DFT results

molybdenum nitride (Mo2N) [Pmmn, No. 59] | PET-OMat-S (machine-learned potential) | average volume per atom 12.1 Å³ per atom; vs experiment: Mo2N (I41/amd): volume = 11.76 Å³/atom (diffraction)
Zr-In compound Zr4In3 [P6/mmm, No. 191] | MACE-MPA-0 (machine-learned potential) | average volume per atom 22.3 Å³ per atom
rubidium iridium oxide (Rb4IrO4) [C2/m, No. 12] | r²SCANh | average volume per atom 21.3 Å³ per atom
Sc3BC3 [P4/mmm, No. 123] | MS-B86bl | average volume per atom 12.6 Å³ per atom